formula, symmetry, case, expt., functional, remark, result
calcium tungstate (CaWO₄), I4₁/a, -, -, PBE+D3, -, maximum Gamma-point phonon wavenumber with the LO-TO correction 899 cm-1
cubic europium(II) fluoride, -, -, -, HSE06, without LO-TO splitting, highest-frequency Γ mode without LO–TO splitting 276 cm-1
potassium iodide (KI), Fm-3m, -, "shear modulus = 6 GPa, Young's modulus = 15 GPa (polycrystal, 298 K), Poisson's ratio = 0.289 (rock salt, single crystal, 295 K, Hill average of single-crystal constants, ultrasonic pulse), C11 = 26.7 GPa (single crystal, 293 K, ultrasonic), C12 = 4.5 GPa (NaCl type, single crystal, 298 K)", vdW-DF-cx, -, polycrystalline shear modulus G 6.23 GPa; polycrystalline Young's modulus E 15.8 GPa; effective isotropic Poisson ratio 0.268; elastic constant C11 29.8 GPa; elastic constant C12 2.1 GPa; elastic constant C13 2.1 GPa
Ba₉SrTi₁₀O₃₀, P4, -, -, PBEsol, -, electronic part of the relative permittivity (εel) 6.21
HoPO4, I41/amd, -, "bulk modulus = 152 GPa (zircon, single crystal, 300 K, high-pressure single-crystal XRD)", PBE0, -, bulk modulus K 152 GPa
hexagonal lanthanum oxysulfide, P-3m1, -, -, PBE+D3, -, computed VBM–CBM gap 3.1 eV
rock-salt KCl, Fm-3m, -, a = 6.29 Å (298 K), r²SCAN-L, -, length of lattice vector a 6.246 Å
VMoO5, P4/n, on the r2SCAN+U+rVV10 structure, "optical gap = 0.9 eV (direct allowed plot, lower of two edges, photoacoustic spectroscopy)", r²SCANh, -, computed smallest valence-to-conduction band separation at the same k-point 2.52 eV